r²SCAN+SOC predicts that CaPtAuAl2 (#129) (remark: doubtful: it includes the strain energy of another functional's geometry) has a ΔEf of -0.9 eV/atom.

HSE06 hybrid DFT gives La3YAu4Ge4 (C2/m) (remark: doubtful: it includes the strain energy of another functional's geometry) a ΔEf of -0.9 eV/atom.

In experiments on CsPbI3 (Pnma), the formation enthalpy is -538.9 kJ/mol (solution calorimetry in DMSO). TM gives gamma-CsPbI3 (#62) (remark: doubtful: it includes the strain energy of another functional's geometry) a ΔEf of -1.3 eV/atom.

MACE-MPA-0 (machine-learned potential) gives Sc2Zr2O7 (#12) a ΔEf of -3.5 eV/atom.

r2SCAN meta-GGA gives Sc4Rh2AuCu (R-3m) a ΔEf of -0.8 eV/atom.

r²SCAN+SOC gives Zr2TiZn3 (#123) a ΔEf of -0.3 eV/atom.

TPSS gives NaLiTe (#62) (remark: doubtful: it includes the strain energy of another functional's geometry) a ΔEf of -1.1 eV/atom.

HSE06 hybrid DFT gives RuCo3Cu4Au (Imm2) (remark: doubtful: it includes the strain energy of another functional's geometry) a ΔEf of 0.1 eV/atom.